ZrMoN2 [Pnma], (010) surface, 4.5 Å film by DFT (LDA) -> electronic DOS in a window of about ±0.2 eV centered on the Fermi energy 0.663 states/eV per atom
Be$_5$MgNiO$_8$ [Immm] by HSE12 (remark: doubtful) -> electron effective mass 0.86 m₀
(001) Pd$_2$Ta surface [I4/mmm], film 16.7 angstroms in thickness by PET-MAD-S 1.6 (machine-learned potential) -> surface energy 2.00 J/m2
(110) Cu$_2$HfSc$_3$ surface [P4/mmm], film 4.5 angstroms in thickness by PET-OMat-S (machine-learned potential) -> surface energy 1.08 J/m2
Ir$_2$MoTa [P4/mmm], Mn at the Ir position (Mn$_\text{Ir}$), site fraction 1/16 by DFT (PBEsol) -> substitution energy E$_{sub}$ 1.30 eV
Ba$_2$LaO$_6$Ru [P-1], Na at the Ba position (Na$_\text{Ba}$), site fraction 1/6 by PBEsol+SOC (remark: not the ground state) -> total magnetic moment per cell 7.917 μB, maximum spin magnetic moment on a single atom 1.791 μB, maximum absolute site-resolved orbital moment m$_{orb}$ 0.105 μB
epsilon-indium(II) selenide, Mo at the In position (Mo$_\text{In}$) (site 2 of 2), site fraction 1/16 by hybrid DFT (HSE06) -> computed largest energy gap near the Fermi level 0.286 eV, total magnetic moment per cell 3 μB, maximum spin magnetic moment on a single atom 2.388 μB [observed: undoped InSe (P-6m2): band gap 1.31 eV (4 K, near-band-edge photoluminescence peak)]
(001) In$_6$NiRh$_5$ surface [P2/m], film 20.5 angstroms in thickness by HSEsol -> computed energy band gap 0.00 eV
CrMnV$_3$ [C2/c], Cu at the Mn position (Cu$_\text{Mn}$), site fraction 1/6 by DFT (r2SCAN) -> substitution energy E$_{sub}$ 0.87 eV
PbSr$_2$ [Pnma] by DFT (r2SCAN) (remark: doubtful: it includes the strain energy of another functional's geometry) -> heat of formation -0.72 eV/atom
CaCo$_3$Ga$_2$ [P6/mmm], Sr at the Ca position (Sr$_\text{Ca}$), site fraction 1/6 by SOGGA -> electronic DOS in a window of about ±0.4 eV centered on the Fermi energy 1.110 states/eV per atom, spin polarization near E$_F$ -54.77 %, total magnetic moment per cell 13.36 μB, maximum spin magnetic moment on a single atom 0.828 μB
BiNa$_2$O$_4$Sb [C2] by r2SCANh -> computed largest energy gap near the Fermi level 2.065 eV, computed gap between the highest occupied and lowest unoccupied levels 2.065 eV
As$_2$PtY$_2$, slab cut parallel to the (11-20) plane, thickness: approx. 8 Å, indexing: ordered cell, substitution: Ag for outermost Pt by DFT (PBEsol) -> work function 3.67 eV
PdSeS [P3m1] by rMS-RPBEl -> electronic DOS in a window of about ±0.4 eV centered on the Fermi energy 0.328 states/eV per atom
Cu2NiAsS4 [I-42m] by MACE-MPA-0 (machine-learned potential) (remark: without LO-TO splitting) -> highest optical phonon frequency at Γ 282 cm-1
(001) CeSbSc surface [I4/mmm], film 8.1 angstroms in thickness by MACE-MPA-0 (machine-learned potential) -> surface energy 0.63 J/m2
S$_2$Se$_2$SnZr [Cm], neutral Sn on the Zr site (Sn$_\text{Zr}$) (site 2 of 2), 24-atom cell, μ$_i$ = μ$_i$(pure element) by DFT (LDA) -> formation energy E$_f$ 3.41 eV
N$_2$Ti$_5$V$_3$ [I4/mmm] by DFT (r2SCAN) -> incompressibility 193 GPa
Mo$_3$STe$_7$Ti [Pm], neutral Te vacancy (V$_\text{Te}$) (site 7 of 7), 24-atom supercell by r2SCAN+rVV10 -> mean radial displacement of the defect's first coordination shell (positive outward) -0.077 Å, max. displacement of host atoms 0.152 Å
F$_7$IPb$_4$ [Cmcm], neutral Pb vacancy (V$_\text{Pb}$) (11-fold site), 24-atom cell, μ$_i$ = μ$_i$(pure element) by DFT (PBEsol) (remark: doubtful: the cell's symmetry or starting geometry may have kept it from a lower structure) -> formation energy E$_f$ 5.33 eV
Ag5Al2 [R-3m] by MACE-MPA-0 (machine-learned potential) -> incompressibility 78 GPa
SrBe2P2 [I4/mmm] by hybrid DFT (HSE06) -> volume 16.7 A^3/atom
Cl$_2$S$_2$U [R-3m] by r2SCAN+D3(BJ) -> volume 27.5 A^3/atom
LaPt2Ge [Cmcm] by SCAN+rVV10 -> electronic DOS in a window of about ±0.2 eV centered on the Fermi energy 0.652 states/eV per atom
InMn$_2$Pd$_4$Sn [R-3m], neutral In vacancy (V$_\text{In}$), 32-atom cell, μ$_i$ = μ$_i$(pure element) by hybrid DFT (HSE06) (remark: doubtful: it includes the strain energy of another functional's geometry) -> formation energy E$_f$ 2.29 eV
Pt5Cu [C2/m] by DFT (PBEsol) -> heat of formation -0.06 eV/atom
B2 cobalt monoaluminide [Pm-3m], Ta at the Co position (Ta$_\text{Co}$), site fraction 1/16 by DFT (r2SCAN) (remark: doubtful) -> electronic DOS in a window of about ±0.4 eV centered on the Fermi energy 0.397 states/eV per atom, spin polarization near E$_F$ 42.49 %, total magnetic moment per cell 5.938 μB, maximum spin magnetic moment on a single atom 0.870 μB
TiTaCo2Al4 [Pmm2], Mo substituting for Ta, 1 in 4 by BEEF-vdW -> substitution energy E$_{sub}$ -0.22 eV
Cu$_8$S$_{15}$SeSn$_4$Zn$_4$ [Cm] by B3PW91 -> computed largest energy gap near the Fermi level 1.589 eV, computed gap between the highest occupied and lowest unoccupied levels 1.589 eV
Cu$_2$PS$_4$ [I-42m], Sb at the P position (Sb$_\text{P}$), site fraction 1/8 by HISS (remark: doubtful: it relaxed to a cell whose proportions differ from the given one's by over 8%) -> electronic DOS in a window of about ±0.4 eV centered on the Fermi energy 0.488 states/eV per atom
Hf$_3$N$_2$Sn [P6$_3$/mmc] by DFT (r2SCAN) -> electronic DOS in a window of about ±0.4 eV centered on the Fermi energy 0.267 states/eV per atom
O$_5$TiW [Pmm2], Nb at the W position (Nb$_\text{W}$), dopant: Nb, 25% by TM -> computed largest energy gap near the Fermi level 0.821 eV, computed gap between the highest occupied and lowest unoccupied levels 0.000 eV